Simulation summary

RbTe (rubidium telluride) (space group Pbam) | MS2 | computed smallest direct gap 1.376 eV
ordered Sn₀.₅Ge₀.₅Se (space group Pmn2₁) | DFT (LDA) | computed smallest direct gap 0.906 eV
C₆H₁₀S₂ (space group P2₁/c), ε_biax = +0.75% in the (001) plane | r2SCAN+D3(BJ) | computed smallest direct gap 3.707 eV
PbZrN₂ (lead zirconium nitride) (space group R3̄m) | HISS | computed smallest direct gap 1.962 eV | hole mass (harmonic mean over directions) 0.310 m_e
half-Heusler YNiBi (space group F-43m), +2% biaxial strain in the (001) plane, other dimensions held | HSEsol | computed smallest direct gap 0.755 eV
Mg₂Hg₂SSe₃ (space group R3m) | hybrid DFT (HSE06) | computed smallest direct gap 0.885 eV
Sr₅BiPO₂ (space group Cm), fixed Ba₅BiPO₂ cell | DFT (r2SCAN) | computed smallest direct gap 1.232 eV
PbCO₃ (space group Pmmn), pressure: 8 GPa | rev-vdW-DF2 | computed smallest direct gap 3.887 eV [observed: PbCO3 (Pnma) at ambient pressure: band gap 4.4 eV]
C3H12AlN (space group R3m) | HISS | computed smallest direct gap 7.401 eV
Ba₂OTe (space group P4/nmm) | hybrid DFT (HSE06) | computed smallest direct gap 2.658 eV | median energy of the optical transitions 6.414 eV [observed: optical gap 3.0 eV (approximate value)]
B₆NP₅ (space group Pmm2), ε_biax = -3% in the (001) plane | hybrid DFT (HSE06) | computed smallest direct gap 1.822 eV | median energy of the optical transitions 7.704 eV | energy relative to the unstrained cell 28.04 meV/atom | mean in-plane stress, positive in tension -14.73 GPa
BaCaGeS₄ (space group P2₁/m), uniaxial strain ∥ [100]: -3% | GW (G0W0 from r2SCAN) | computed smallest direct gap 4.433 eV
C₄H₉As₇ (space group P2₁/m) | HSE06+D3(BJ) (remark: doubtful) | computed smallest direct gap 0.385 eV
rock salt CdS (space group Fm3̄m), ε_biax = -3% in the (110) plane | hybrid DFT (HSE06) | computed smallest direct gap 2.665 eV | energy relative to the unstrained cell 17.31 meV/atom | mean in-plane stress, positive in tension -4.463 GPa [observed: unstrained CdS (P63mc): band gap 2.42 eV (bulk)]
Cs₂NiTeO₆ (space group P3̄m1), pressure: 8 GPa | DD-RSH-CAM | computed smallest direct gap 5.107 eV
MgZn₂Te₃ (magnesium zinc telluride) (space group Imm2) | DFT (r2SCAN) | computed smallest direct gap 2.120 eV
CsBaP (space group P4/nmm) | B3LYP | computed smallest direct gap 2.051 eV
ordered Sn₁.₅Ge₁.₅Cl₈ (space group P1), under uniaxial strain of +4.5% in the [100] direction, other dimensions fixed | hybrid DFT (HSE06) | computed smallest direct gap 2.458 eV | hole mass (harmonic mean over directions) 1.116 m_e
C₆H₈N₁₀O₁₀ (space group P1̄), ε_biax = +1.6% in the (010) plane | TASK | computed smallest direct gap 3.048 eV
Zn₂Si₂As₃Sb (space group C2) | hybrid DFT (HSE06) | computed smallest direct gap 1.401 eV | hole mass (harmonic mean over directions) 0.183 m_e
perovskite SrNbNO₂ | vdW-DF3-opt2 | computed smallest direct gap 0.352 eV [observed: band gap 1.8 eV (perovskite, powder, UV-vis diffuse reflectance spectroscopy)]
Ga₂O₃ (gallium oxide) (space group Pnma), uniaxial strain ∥ [100]: +1.5% | rev-vdW-DF2 | computed smallest direct gap 1.512 eV [observed: unstrained Ga2O3 (β, C2/m): smallest direct gap 4.9 eV (ARPES)]
Rb₂TlAs (rubidium thallium arsenide) (space group Amm2) | CAM-B3LYP | computed smallest direct gap 2.854 eV
ScLaAl₂O₆ (scandium lanthanum aluminum oxide) (space group P3̄m1) | DFT (LDA) | computed smallest direct gap 3.869 eV
beta-MoSi2 (space group P6222), -0.8% biaxial strain in the (10-10) plane | M06-SX | computed smallest direct gap 1.317 eV
MgInH5 (space group Immm) | DFT (PBEsol) | computed smallest direct gap 2.624 eV
Ruddlesden–Popper K₃Cd₂F₇ | hybrid DFT (HSE06) | computed smallest direct gap 6.506 eV | median energy of the optical transitions 16.20 eV
thiourea (CH₄N₂S) (space group Pnma) | HSE06+D3 | computed smallest direct gap 4.642 eV
PbHfO3 (space group I4/m), at 5 GPa | GW (G0W0 from r2SCAN) | computed smallest direct gap 3.183 eV [observed: PbHfO3 (perovskite, Pbam) at ambient pressure: band gap 3.4 eV (optical measurement)]
hexagonal K3Bi (space group P63/mmc) | HSE06@PBE | computed smallest direct gap 0.608 eV
CuGaTe2 (space group P-4m2) | B1WC | computed smallest direct gap 0.748 eV | median energy of the optical transitions 4.176 eV [observed: CuGaTe2 (chalcopyrite, I-42d): band gap 1.23 eV]
CsPbI3 (space group Cmcm) | DFT (r2SCAN) | computed smallest direct gap 2.804 eV